When MnSiB in Cmcm, #63 is calculated with r2SCAN, the E_f is -0.16 eV per atom.
When matlockite-type BaBrF in P4/nmm is calculated with PBE, the mean atomic volume is 26.1 Å³ per atom. In the lab, it shows a volume of 25.20 Å³/atom (diffraction).
When Cs4AsI in P21/m, #11 is calculated with r2SCAN+rVV10, the E_f is -0.90 eV per atom.
When Pt2AuS2Cl2 in C2/m is calculated with r2SCAN+D4, the mean atomic volume is 22.6 Å³ per atom.
We ran r2SCAN on Li2CeP2 in P-3m1 and found that its E_f is -1.15 eV per atom.
When La4BiAuO4 in Cmmm, #65 is calculated with PBE, the E_f is -2.66 eV per atom.
When ThTe2 in P-3m1, #164 (compare: structure) is calculated with LDA against the same structure, the total energy in the local density approximation minus that of the lower structure in the attempt's report is 155 meV atom⁻¹.
We ran r2SCAN on K4Ra2SnAs4 in Cc and found that its mean atomic volume is 36.5 Å³ per atom.
When LaGa in Pnma is calculated with r2SCAN, the total magnetic moment per atom is 0.00 Bohr magnetons per atom.
We ran HSE06 on K2PbO3 in Cmc21 and found that its theoretical VBM–CBM gap is 2.74 eV.
When CsNiTe3 in P63/mmc, #194 is calculated with r2SCAN+rVV10, the total magnetic moment per atom is 0.00 Bohr magnetons per atom.
When TiMnGe in P-62m, #189 (double counting: fixed, kelvin: 600) is calculated with PBEsol+DMFT at 600 K with a fixed double counting, paramagnetic, the paramagnetic DMFT band gap is 0.0 eV, the DMFT persistent local moment is 2.1 Bohr magnetons and the instantaneous on-site magnetic moment m_inst (DMFT) is 2.77 Bohr magnetons.
When Na3CoO3 in P-1, #2 is calculated with PBEsol+DMFT at 600 K, paramagnetic, the largest DMFT instantaneous on-site magnetic moment (z component) is 3.67 Bohr magnetons, the largest PM-state long-lived site magnetic moment along one axis calculated with DMFT is 3.6 Bohr magnetons and the theoretical energy gap of the paramagnetic state from dynamical mean-field theory is 2.2 eV.
When Y3Mn3Ga2Si in P-62m is calculated with r2SCAN, the total magnetic moment per atom is 0.00 Bohr magnetons per atom.
We ran r2SCAN0 on CsPF6 in P63/mmc, #194 and found that its theoretical VBM–CBM gap is 11.35 eV.
When V2B2O5 in P21, #4 is calculated with HSE06, the electronic band gap at the HSE06 level is 3.60 eV.
We ran r2SCANh on HfO2 in I41/acd, #142 and found that its mean atomic volume is 10.8 Å³ per atom. In the lab, HfO2 (P21/c) shows a volume of 11.53 Å³/atom (diffraction).
We ran r2SCAN+U+rVV10 on Zn2CoMnO4 in Pm, #6 (remark: the magnetic order is undecided) and found that its total magnetic moment per atom is 0.25 Bohr magnetons per atom.
We ran PBEsol on LiZnF3 in Pnma, #62 and found that its D_calc is 4.19 g/cm^3.
We ran r2SCAN+rVV10 on Cs3CdBrCl4 in I4/mcm and found that its theoretical VBM–CBM gap is 3.90 eV.
We ran r2SCAN on SrBiF7 in C2/c and found that its theoretical VBM–CBM gap is 3.03 eV.
We ran r2SCAN+D4 on Zr(SO4)2 in P-3m1, #164 and found that its total magnetic moment per atom is 0.00 Bohr magnetons per atom.
We ran r2SCAN on TaV2B4S in P-6m2 and found that its shear modulus of elasticity is 194 GPa and its elastic modulus is 465 GPa.
When Rb2KFeF5 in P-421m, #113 is calculated with r2SCAN+U, the E_f is -2.84 eV per atom.